DFT results

TiPd2Sn (I4/mmm, tetragonal)
functional: MS1
density of states within about 0.2 eV of the Fermi energy: 0.520 states/eV per atom
average Fermi velocity: 3.734 10⁵ m/s

ordered MgS0.6Se0.4 (Cm, monoclinic), +2.4% biaxial strain in (001), no Poisson relaxation
functional: LDA
strain-induced change in total energy: 10.01 meV atom⁻¹
avg. in-plane stress (+ = tension): 2.781 GPa

In3GaP2Sb2 (R3m, rhombohedral), +3.6% biaxial strain in (0001), no Poisson relaxation
functional: HSE06
theoretical energy band gap: 0.00 eV

BaPtZn2Si (I4mm), on the lattice of BaPtZn2Ge
functional: r2SCAN
mean distance to the closest neighbouring atom: 2.701 angstrom
average nearest-neighbor distance at the 5-coordinate Si site: 2.585 angstrom

Ga2CS (P-4m2, tetragonal)
functional: TASK
directionally averaged hole effective mass (harmonic mean): 0.360 m_0

europium polonide (Fm-3m, cubic)
functional: r2SCAN
net magnetization: 3.50 Bohr magnetons per atom

ZrPd2 (Fddd, orthorhombic)
functional: PBEsol
theoretical energy band gap: 0.00 eV

trimanganese silicide (Pm-3m, cubic)
functional: HISS
remark: doubtful
shear modulus (VRH average): 49.56 GPa
Young's modulus (Voigt–Reuss–Hill average): 115.3 GPa
elastic stiffness c11: 115.0 GPa
elastic stiffness c12: 28.21 GPa
elastic stiffness c44: 54.15 GPa
Hill-averaged Poisson ratio: 0.164

zincblende cadmium(II) telluride
functional: PBEsol
atomic volume: 34.2 Å^3/atom
measured: volume 34.01 Å³/atom (diffraction)

PbSn5Se6 (C2/m, monoclinic), strained +3.6% in shear between [001] and [010]
functional: rev-vdW-DF2
strain-induced change in total energy: 3.577 meV atom⁻¹
shearing stress: 1.155 GPa

Sr2InO3H (I4mm, tetragonal)
functional: r2SCAN
lowest optical-branch frequency at the BZ center (negative for an imaginary mode): -53.49 cm-1
average electronic part of the relative permittivity: 3.773
directionally averaged long-wavelength refractive index: 1.942
ne − no: 0.014

InAl6P6As (R3m, rhombohedral)
functional: PBEsol
elastic stiffness c13: 44.42 GPa
elastic stiffness c33: 156.5 GPa
elastic stiffness c44: 37.15 GPa
Hill-averaged Poisson ratio: 0.278
Vickers hardness (empirical model): 6.391 GPa
polycrystalline longitudinal sound velocity: 6.809 km s⁻¹

Nb2W3Mo4 (P-3m1), +0.5% biaxial strain in the (0001) plane
functional: r2SCAN
strain perpendicular to the (0001) plane: -0.481 %

tetradymite-type Bi2Se2Te, ε_biax = +0.75% in the (0001) plane
functional: DD-r2SCANH
theoretical energy band gap: 1.15 eV
measured: unstrained Bi2Se2Te (alloy, R-3m): band gap 0.25 eV (ARPES at 10-80 K)

In4Al2AsPSb4 (C2, monoclinic)
functional: r2SCAN
atomic volume: 30.2 Å^3/atom

RbAg2RhF6 (R-3, rhombohedral), +1.6% biaxial strain in (11-20), no Poisson relaxation
functional: r2SCAN
strain-induced change in total energy: 2.190 meV atom⁻¹
avg. in-plane stress (+ = tension): 1.279 GPa

ScCdNi4 (F-43m, cubic)
functional: AM05
density of states within about 0.2 eV of the Fermi energy: 0.723 states/eV per atom

La2Au2Zn4InGa (C222)
functional: SevenNet-0 (machine-learned potential)
elastic Debye temperature θD: 155.0 K

CaLa2PtN (P4/mmm, tetragonal)
functional: r2SCAN
lowest optical-branch frequency at the BZ center (negative for an imaginary mode): -27.68 cm-1

SrMgO2 (P4/nmm, tetragonal)
functional: PBEsol
remark: without LO-TO splitting
highest-frequency Γ mode without LO–TO splitting: 623 cm-1

Pb9Te2Se (C2/m, monoclinic)
functional: HSE06
theoretical energy band gap: 0.00 eV

W3Al2Si4 (C2, monoclinic)
functional: PBEsol
resistivity ρ at 300 K: 47.7 μΩ-cm

Hg2SnPbP4 (I-4)
functional: r2SCAN
lowest optical-branch frequency at the BZ center (negative for an imaginary mode): 33.51 cm-1

LaY2Cu (P4mm, tetragonal)
functional: HSE12s
theoretical energy band gap: 0.00 eV